Calculated properties

crystal & symmetry & system & experiment & functional & remark & result \\
\hline
SnPdSe$_3$ & #12 & - & - & r2SCAN+rVV10 & - & hole effective mass (harmonic mean over directions) 1.043 m_0 \\
AlPd$_2$Mg$_2$ & #71 & [001] axis strained uniaxially by +1.5% & - & DFT-HSE06 & - & softest optical mode frequency at q = 0 (negative if unstable) 78.36 cm^-1 \\
SrRhSn & P4/nmm & - & - & HISS & - & computed energy band gap 0.00 eV \\
hexagonal gallium monophosphide & - & biaxial ε$_∥$ = -0.75%, (10$\bar{1}$0) plane & unstrained GaP (F-43m): highest zone-centre phonon 364.8 cm⁻¹ (far-infrared ellipsometry) & DFT-PBEsol & without LO-TO splitting & highest-frequency Γ mode without LO–TO splitting 373 cm^-1 \\
I4BrF3 & Imm2 & - & - & HSE06+D3(BJ) & - & polycrystalline longitudinal elastic wave velocity v$_l$ 1.869 km s⁻¹; v$_t$ (polycrystal) 1.016 km s⁻¹; θ$_D$^el 108.3 K \\
Li6PO5I & F-43m & - & - & DSH & - & computed minimum vertical band gap 8.598 eV \\
AuPt & #166 & - & - & optB88-vdW & - & DOS within ~0.2 eV of E$_F$ 0.626 states/eV per atom; ⟨v$_F$⟩ 6.152 10⁵ m/s \\
InSbS$_4$ & #10 & [010] axis strained uniaxially by -1% & - & optPBE-vdW & - & E(ε) − E(0) 0.779 meV per atom; longitudinal stress in uniaxial tension (+) or compression (−) -0.992 GPa \\